Cu4O3 (space group I41/amd), -0.75% uniaxial strain along [100]
functional: r2SCAN
average volume per atom: 12 Å³ per atom
experiment: unstrained Cu4O3 (I41/amd): volume 12.09 Å³/atom (diffraction)

In3Ru (space group P4_2/mnm)
functional: HSEsol
average volume per atom: 22 Å³ per atom

GaIn2Zr3 (space group P4/mmm)
functional: PBEsol
average volume per atom: 20 Å³ per atom

Ag2LaO4 (space group I4_1/a), under biaxial strain of +1.5% in the (001) plane
functional: r2SCAN
average volume per atom: 14 Å³ per atom

AlO6Y3 (space group R-3), P = 9 GPa
functional: PET-MAD-S 1.6 (machine-learned potential)
average volume per atom: 12 Å³ per atom

In3IrScSn2Y2 (space group Amm2)
functional: HSE06
average volume per atom: 23 Å³ per atom

AgCuO3Sb (space group Pc), P = 2.5 GPa
functional: PET-OMat-S+D3(BJ) (machine-learned potential)
average volume per atom: 13 Å³ per atom

Co3Hf8Ni (space group P4/mmm), under biaxial strain of +2.25% in the (001) plane
functional: PET-OMat-S (machine-learned potential)
average volume per atom: 18 Å³ per atom

C16H10HgN4O2 (space group P-1), P = 3 GPa
functional: rVV10
average volume per atom: 9 Å³ per atom
experiment: C16H10HgN4O2 (P-1) at ambient pressure: volume 10.44 Å³/atom (85 K, diffraction)

AsSc2Te (space group P6_3/mmc)
functional: MS0
average volume per atom: 23 Å³ per atom

Ag2ZnSnS4 (silver zinc tin sulfide) (space group P2)
functional: r2SCAN
average volume per atom: 23 Å³ per atom

CaFeOSe (space group P2_1)
functional: r2SCAN
average volume per atom: 19 Å³ per atom